- SnPb₂SiO₈ in No. 12: DFT (LDA) (remark: doubtful: it includes the strain energy of another functional's geometry) ΔEf -1.8 eV per atom
- AlPt in No. 123: DFT-PBEsol (remark: without LO-TO splitting) maximum zone-center phonon frequency (no LO-TO splitting) 227 cm^-1
- hexagonal La₂O₃ in No. 164: PET-MAD-S 1.6 (machine-learned potential) cell volume per atom 16 Å³ per atom [measured: La2O3 (Ia-3): volume 18.62 Å³/atom (diffraction)]
- Ba₂CaSeO₆ in No. 225: r²SCAN+rVV10 ΔEf -2.5 eV per atom